Computed values

- BaAu3Si (I4mm), Zn substituting for Au (9-fold site), 1 in 15: PET-OMat-S (machine-learned potential) substitutional energy 0.40 eV
- Al3MnV12 (Pmmm, #47), neutral Al vacancy (site 1 of 2), pure-element reservoirs, 32-atom supercell: r2SCAN+rVV10 formation enthalpy 4.07 eV
- BiSb5Se9 (Cm, #8): r2SCAN+D3(BJ) (remark: doubtful: the gap is so narrow that the bands may be inverted) harmonic mean of the directional hole effective masses 0.209 m0
- Al6Cu3Ni2Pt (I4mm, #107): r2SCAN meta-GGA incompressibility 159 GPa
- Ag5Au (P4/mmm, #123), (110) surface, 6.1 Å thick film: DFT (PBEsol) surface energy γ 1.16 J/m^2
- IrYb (Pm-3m, #221): DFT (PBEsol) volume per atom 18.4 Å3/atom [observed: volume = 18.73 Å³/atom (diffraction)]
- AlPt5 (C2/m, #12), substitutional Cu impurity at the Pt site (site 2 of 3), on 1 of 30 sublattice sites: BEEF-vdW DOS near E_F (about ±0.4 eV) 0.760 states/eV per atom
- 15R-SiC (R3m): HSE12s calculated width of the largest electronic gap close to E_F 2.869 eV, calculated energy gap between occupied and unoccupied states 2.869 eV [observed: band gap = 3.0 eV (15R, indirect)]
- Co3Ir3WNb (Amm2, #38), substitutional Cu impurity at the Ir site (site 1 of 2), on 1 of 12 sublattice sites: r2SCAN meta-GGA substitutional energy 1.03 eV
- AlFeO4 (I41md, #109), neutral Fe-on-Al antisite defect, pure-element reservoirs, 36-atom supercell: WC (remark: not the ground state; doubtful: it includes the strain energy of another functional's geometry) formation enthalpy 3.52 eV
- Ti5Ge (Cmmm, #65), (100) surface, 7.8 Å thick film: DFT-LDA WF 4.10 eV
- Al5S6 (C2/m, #12): LAK DOS near E_F (about ±0.4 eV) 0.224 states/eV per atom